Simulation summary

| compound | symmetry | system | method | remark | result | observed |
|---|---|---|---|---|---|---|
| Co1 Ni7 | #166 | - | PBEsol+DMFT | - | maximum dynamically screened moment of a d shell in the paramagnetic state 1.565 μB; highest instantaneous on-site magnetic moment of the d electrons 1.839 μB | - |
| Cr1 Mo2 O8 | #164 | - | rev-vdW-DF2 | - | density of states within about 0.4 eV of the Fermi energy 0.295 states/eV per atom; DOS spin polarization near E_F 99.58 %; highest spin moment of any atom 1.797 μB | - |
| Cu2 Pb4 V1 Zr1 | #99 | - | WC | - | density of states within about 0.2 eV of the Fermi energy 0.654 states/eV per atom; DOS spin polarization near E_F 22.99 %; highest spin moment of any atom 2.203 μB | - |
| FeRhO4 | I41md | - | DFT-HSE06 | - | formation energy per atom -0.95 eV/atom | - |
| Al1 Lu1 Se1 Te3 Zn1 | #1 | - | DFT-PBEsol | - | directionally averaged hole effective mass (harmonic mean) 0.759 m_e | - |
| Br3 In2 Na1 | #15 | C2 configuration, 56% heteroatomic pairs | DFT-PBEsol | doubtful: it relaxed to a cell whose proportions differ from the given one's by over 8% | static dielectric constant κ 20.4 | - |
| ZnS | P3m1 | -2.4% biaxial strain in the (11-20) plane | Stillinger-Weber (force field) | - | E_strained − E_unstrained 8.265 meV atom⁻¹; average in-plane normal stress (+ tensile, − compressive) -3.109 GPa | - |
| C2 N2 Nb3 Ta1 | #156 | - | GAM | - | V/N 11.1 Å³ per atom | - |
| Ge1 Ni3 Pd2 Si3 | #38 | under +1.2% shear between [010] and [100] | DFT-r2SCAN | doubtful | density of states within about 0.2 eV of the Fermi energy 0.322 states/eV per atom | - |
| As1 Cd1 O1 Y1 | #129 | - | DFT-PBEsol | - | G_H 35.34 GPa; VRH Young's modulus 91.93 GPa; elastic constant C11 165.4 GPa; elastic constant C12 45.50 GPa; elastic constant C13 45.51 GPa | - |
| Ga1 In7 S4 Se4 | #156 | under 1 GPa | GW (G0W0@PBEsol) | - | calculated electronic band gap 1.30 eV | - |
| Mo1 S4 Se2 Sn2 | #164 | - | vdW-DF-cx | - | calculated electronic band gap 0.00 eV | - |
| Ag8In | I4/mmm | - | DFT-r2SCAN | doubtful: the k-mesh, or the interpolation on it, may be too coarse | length of lattice vector a 8.752 angstrom; c-axis lattice parameter 4.171 angstrom; mean nearest-neighbour distance 2.896 angstrom | - |
| dinickel silicide | #225 | - | RPA@r2SCAN | doubtful: it includes the strain energy of another functional's geometry | formation energy per atom -0.27 eV/atom | Ni2Si (anti-PbCl2 type, low-temperature form, Pnma): formation enthalpy = -132 kJ/mol (298 K) |
| ScHf3C2S2 | P3m1 | - | mBEEF | - | V/N 14.8 Å³ per atom | - |
| B2 TiRu | #221 | under +6.75% shear between [110] and [001] | DFT-r2SCAN | - | optical reflectivity at a wavelength of 589 nm 59.20 %; extinction coefficient k at 589 nm 3.429; index of refraction at 193 nm 0.858 | - |
| B19 TiAu martensite | - | - | OFR2 | - | density of states within about 0.2 eV of the Fermi energy 0.716 states/eV per atom; Fermi velocity averaged over the Fermi surface 3.518 10⁵ m/s; DOS spin polarization near E_F 34.07 %; highest spin moment of any atom 0.749 μB | ordered moment = 0.15 μB (orthorhombic Pmma, for Ti, neutron diffraction) |
| Al2 In3 P2 Sb3 | #12 | - | PET-MAD-S 1.6 (machine-learned potential) | - | bulk modulus K 63 GPa | - |
| Fe1 Hf1 In1 Rh1 | #111 | - | SOGGA | doubtful: it includes the strain energy of another functional's geometry | relative energy E_rel (reference: F-43m ordering) -6.359 meV atom⁻¹ | - |
| Nb2 Pd1 Se6 | #12 | - | HSE06+D3(BJ) | - | density of states within about 0.2 eV of the Fermi energy 0.127 states/eV per atom | - |
| Cu2CdSnSeS3 | P1 | - | SevenNet-l3i5 (machine-learned potential) | - | G_H 18.00 GPa; VRH Young's modulus 49.09 GPa; Poisson's ratio from the Hill-averaged bulk and shear moduli 0.363; polycrystalline longitudinal sound velocity 4.140 km s⁻¹; isotropic aggregate V_S 1.918 km s⁻¹; Debye temperature (elastic) 227.4 K | - |
| ZrSiTe | - | sheet, +2% uniaxial strain along a shortest lattice vector | DFT-r2SCAN | doubtful | E_strained − E_unstrained 4.976 meV atom⁻¹ | - |
| In4 S3 Si1 | #13 | - | DFT-PBEsol | - | polycrystalline longitudinal sound velocity 4.357 km s⁻¹; isotropic aggregate V_S 2.355 km s⁻¹; Debye temperature (elastic) 281.6 K | - |
| 4H-germanium carbide | #186 | -3% uniaxial deformation along [0001] | DFT (LDA) | - | ⟨ε_∞⟩ 7.875; direction-averaged n(0) 2.806; linear birefringence (e-ray index minus o-ray index) -0.038 | - |